DFT results

Q: What does r2SCAN+rVV10 give for D022 TaNi3?
A: The V/N is 12 Å3/atom.
Measurements on it find a volume of 12.26 Å³/atom (diffraction).

Q: What does optB86b-vdW give for (NO2)8Sb7(AsF6)F42 (Immm)?
A: The net magnetic moment μ is 0.0 Bohr magnetons per atom.